DFT results

Compound, Symmetry, Case, measured, Method, Remark, Result
tungsten disulphide (WS₂), -, 2D form, -, HSE06, -, theoretical band gap 2.30 eV
Ga2AsSb, P3m1, +3% biaxial strain in the (0001) plane, -, PET-OMAD-S (machine-learned potential), -, volume 26.8 Å³ per atom
Tl2MnCoCl6, P-3m1, -, -, PBE, -, volume 26.3 Å³ per atom
chromium mononitride (CrN), "I4/mmm, no. 139", "+2.4% equibiaxial strain in (100), other strain components zero", -, PBEsol, -, magnetic moment 0.00 μB per atom
C₅Ge₃, "P4̄3m, no. 215", -, -, PBEsol, -, hole mass (harmonic mean over directions) 0.532 m_e; shear modulus (Hill average) 183.1 GPa; Young's modulus (Hill average) 430.7 GPa; elastic constant C11 406.1 GPa; elastic constant C12 129.3 GPa
gamma-TiAl, P4/mmm, -, -, CHGNet 0.3.0 (machine-learned potential), -, volume 16.3 Å³ per atom
CdMgO₆Zn₄, "P3m1, no. 156", -, -, HSE06@PBE, -, theoretical band gap 1.88 eV
fluorite-type lutetium dihydride, -, -, "highest zone-centre phonon = 1200 cm⁻¹ (powder, Raman spectroscopy)", r²SCAN, without LO-TO splitting, highest zone-center phonon 1225 cm⁻¹